First-principles data

When InGaO3 (P63/mmc) is measured, a = 3.31, c = 12.039 Å (diffraction). Calculations on hexagonal InGaO3 (No. 194) with DFT-r2SCAN yield a density of 6.713 g/cm^3, an avg. NN distance r_NN of 1.988 angstrom, a lattice constant a of 3.321 angstrom, a lattice constant c of 12.05 angstrom and an In-site bond length averaged over the 7 nearest neighbours of 2.305 angstrom.
In the lab, unstrained Mg (P63/mmc) shows a volume of 23.24 Å³/atom (diffraction). Calculations on alpha-magnesium (-1.6% biaxial strain in the (11-20) plane) with vdW-DF-cx yield a volume per atom of 22.4 A^3/atom.
Calculations on Mo5Ni (No. 187) with DFT-PBE yield a ΔH_f of 0.33 eV per atom.
Measurements on SiC (F-43m) find a smallest direct gap of 6.0 eV (cubic, 300 K). Calculations on 3C-silicon carbide (No. 216) with DFT-PBEsol yield a calculated direct band gap of 4.443 eV.